At the r2SCAN+rVV10 level, CdGdRbSe3 in Cmcm, no. 63 shows a m*h,a of 0.60 m0, a hole effective mass along [010] of 1.6 m0 and a hole effective mass along [001] of 2.7 m0.
According to r2SCAN+rVV10, P in Amm2 has a hole effective mass along [010] of 0.43 m0, a hole effective mass along [001] of 0.87 m0 and a m*h,a of 2.5 m0. As measured, P (black phosphorus, Cmce) has a hole mass of 0.436 m_e (single crystal, cyclotron mass, field perpendicular to ab plane, 10.4 meV, cyclotron resonance). As measured, P (orthorhombic black phosphorus, Cmce) has a hole mass of 0.065 m_e (along c, 300 K, ARPES).
At the r2SCAN level, LiMoO6P in Pbcn, no. 60 shows a hole effective mass along [001] of 1.9 m0, a hole effective mass along [010] of 4.5 m0 and a m*h,a of 31 m0.
At the r2SCAN+rVV10 level, SnHgRb2Br6 in R-3, no. 148 shows a mh* (ab plane) of 0.56 m0 and a hole effective mass along [001] of 0.57 m0.
At the r2SCAN+rVV10 level, PbSn2GeTe4 in P2/m shows a hole effective mass along [010] of 0.051 m0, a hole band mass in a direction inclined at 10° to [001] of 0.061 m0 and an effective mass of holes at 10° to the bc-plane normal of 0.067 m0.
According to r2SCAN+U, K2MnC2O6 in R-3m, no. 166 has a mh* (ab plane) of 1.5 m0 and a hole effective mass along [001] of 8.8 m0.
At the r2SCAN+U level, Cr2Mn6Ca7SrO23 in P1, no. 1 shows an effective mass of holes at 2° to the a-axis of 4.0 m0 and a hole effective mass at 2° from the normal to the ac plane of 28 m0.
According to r2SCAN+rVV10, C14H10Cl2N2 in P21/c has an effective mass of holes at 3° to the bc-plane normal of 3.5 m0, a hole effective mass along [010] of 18 m0 and a hole band mass in a direction inclined at 3° to [001] of 20 m0.
At the r2SCAN level, TiSr2O3F2 in P4/nmm, no. 129 shows a mh* (ab plane) of 1.0 m0.
At the r2SCAN+U level, SrMnO2Br in Cmcm shows a hole effective mass along [001] of 2.5 m0, a hole effective mass along [010] of 22 m0 and a m*h,a of 23 m0.
At the r2SCAN+U level, CrBaSbO6 in P312, no. 149 shows a mh* (ab plane) of 6.2 m0 and a hole effective mass along [001] of 7.2 m0.
According to r2SCAN, Hf3O3N2 in Cmcm, no. 63 has a m*h,a of 0.82 m0, a hole effective mass along [001] of 1.2 m0 and a hole effective mass along [010] of 2.4 m0.